According to HSE06@PBE, hawleyite (CdS) ((001) plane strained biaxially by -3.6%) has a theoretical energy band gap of 1.97 eV. Experimentally, unstrained CdS (sphalerite, F-43m) has a band gap of 2.4 eV.

At the DFT-PBE level, A15 V₃Si (space group #223) shows an average volume per atom of 13.0 A^3/atom. In experiments on it, the volume is 13.24 Å³/atom (diffraction).

According to PET-OMAD-S (machine-learned potential), Li₃RbI₄ (space group #221) has a Debye temperature derived from elastic moduli of 157.7 K.

At the PET-OMAD-S (machine-learned potential) level, Na₃KF₄ (space group #221) shows an incompressibility of 42 GPa.

At the DFT-PBE level, hcp Re (remark: without LO-TO splitting) shows a maximum zone-center phonon frequency (no LO-TO splitting) of 112 cm-1.

According to PET-OMat-S (machine-learned potential), SrCP₂ (space group #166) has an elastic tensor component C11 of 30.17 GPa, an elastic tensor component C12 of 20.96 GPa, an elastic tensor component C13 of 21.67 GPa, an elastic tensor component C33 of 40.23 GPa and an elastic tensor component C44 of 0.42 GPa.

According to WC, SnP₃ (space group #166) has an E_f of -0.06 eV/atom.

According to PET-OMat-S (machine-learned potential), Li₃As (space group #194) (uniaxial strain ∥ [0001]: +3%) has an average κ_L at room temperature of 2.511 W m⁻¹ K⁻¹, an in-plane (⊥ c) lattice thermal conductivity at room temperature of 2.619 W m⁻¹ K⁻¹, a lattice contribution to the c-axis thermal conductivity at room temperature of 2.295 W m⁻¹ K⁻¹ and an average κ_L at room temperature (isotopically pure) of 2.518 W m⁻¹ K⁻¹.

At the HSE06@PBE level, AlGaN₂ (space group #123) ((001) plane strained biaxially by -1.2%) shows a theoretical lowest direct band-gap energy E_dir of 3.602 eV.

At the DFT-PBEsol level, HgBeS₂ (space group #160) shows a lowest zone-center optical phonon frequency (negative if imaginary) of 54.30 cm-1.

According to DFT-PBEsol, InPdAu (space group #216) has a ⟨ρλ⟩ (orientational average) of 8.753 10⁻¹⁶ Ω m².

At the PET-OMat-S (machine-learned potential) level, MgGeN₂ (space group #166) shows an elastic tensor component C44 of 116.2 GPa, a Poisson's ratio (Voigt–Reuss–Hill average) of 0.203, a polycrystalline longitudinal elastic wave velocity v_l of 8.383 km/s, a polycrystalline shear wave velocity of 5.116 km/s and a Debye temperature derived from elastic moduli of 788.6 K.